DFT results

| compound | symmetry | system | measured | theory | remark | result |
|---|---|---|---|---|---|---|
| CaO4Cl2 | Ccce | sheet, 1 layer | - | HISS | - | electron affinity 0.65 eV |
| Co3PtNi2 | - | (001)-oriented slab, thickness ~10 Å, Fe replacing the outermost Co atoms | - | hybrid DFT (HSE06) | - | calculated energy band gap 0.00 eV |
| L10 CoPt | P4/mmm, #123 | - | a = 2.691, c = 3.684 Å (diffraction) | DFT (PBEsol) | - | a-axis length 2.658 Å; c 3.666 Å |
| half-Heusler NiMnSb | F-43m, #216 | - | ordered moment 3.79 μB (for Mn, 15 K, polarized neutron scattering) | DFT (PBEsol) | - | D(E) averaged from about 0.4 eV below to about 0.4 eV above EF 0.304 states/eV per atom; spin polarization P close to the Fermi level 66.64 %; maximum site-projected spin moment 3.618 μB |
| VMoC(11-20) slab | P3m1, #156 | d_slab = 5.9 Å | bulk VMoC (hexagonal): band gap 0 eV (a metal, no gap) | hybrid DFT (HSE06) | - | calculated energy band gap 0.00 eV |
| Sc6RuP2(10-10) slab | P-62m, #189 | d_slab = 6.2 Å | - | MACE-MPA-0 (machine-learned potential) | - | E_surf 1.05 J/m^2 |
| AgSe2NbO7 | Cmcm, #63 | substitutional antimony on the selenium site (Sb_Se), 1 in every 8 substituted | - | optB88-vdW | doubtful: it includes the strain energy of another functional's geometry | substitutional energy -1.60 eV |
| Ta4NbFe | C2/m, #12 | - | - | DFT (r2SCAN) | - | mass density 14.38 g/cm3; mean nearest-neighbour distance 2.734 Å; a-axis length 10.32 Å; length of lattice vector b 3.235 Å; c 6.372 Å; angle β between the conventional lattice vectors a and c 108.7 degrees |
| Ti2Mo6CN3 | C2, #5 | neutral oxygen at an interstitial site (O_i), cell size N_atoms = 36 | - | DFT (r2SCAN) | - | maximum host-atom displacement 0.126 Å |
| TaW2Mo | P4/mmm, #123 | substitutional hafnium on the tantalum site (Hf_Ta), 1 in every 8 substituted | - | optB88-vdW | - | D(E) averaged from about 0.4 eV below to about 0.4 eV above EF 0.462 states/eV per atom |
| La2AuGe | P4/mmm, #123 | substitutional indium on the gold site (In_Au), 1 in every 8 substituted | - | DFT (PBEsol) | - | substitutional energy 0.70 eV |
| ZrNbAl4 | F-43m, #216 | neutral aluminum vacancy defect (v_Al), vs. pure elements, 24 atoms/cell | - | hybrid DFT (HSE06) | doubtful: it includes the strain energy of another functional's geometry | formation energy E_f 0.69 eV |
| Ga3Al2P4Sb | Imm2 | (010) surface, 7.9 Å film | - | DFT (LDA) | - | calculated minimum direct band gap 0.790 eV |
| Rh2PdZn3 | P4/mmm | neutral H interstitial, 24-atom cell | - | DFT (r2SCAN) | - | D(E) averaged from about 0.4 eV below to about 0.4 eV above EF 0.356 states/eV per atom |
| ZrIrCuAl | F-43m, #216 | - | - | WC | - | D(E) averaged from about 0.2 eV below to about 0.2 eV above EF 0.709 states/eV per atom; average band velocity magnitude at EF 3.462 10⁵ m/s |
| ordered MoVS1.5Se2.5 | P3m1, #156 | substitutional bismuth on the vanadium site (Bi_V) (next to 6 Se), 1 in every 6 substituted | - | rev-vdW-DF2 | - | D(E) averaged from about 0.4 eV below to about 0.4 eV above EF 0.382 states/eV per atom; spin polarization P close to the Fermi level -13.22 %; total spin magnetic moment of the cell 1.681 μB; maximum site-projected spin moment 0.668 μB |